| compound | symmetry | case | functional | volume [Å³ per atom] | measured |
|---|---|---|---|---|---|
| orthorhombic CdPbCs₂Br₆ | Pmm2, No. 25 | - | LDA | 35 | - |
| tetragonal SnF₂ | P4₁2₁2, No. 92 | uniaxial strain ε = -0.8% along [100] | PBE | 20 | unstrained SnF2 (P212121): volume = 18.11 Å³/atom (diffraction) |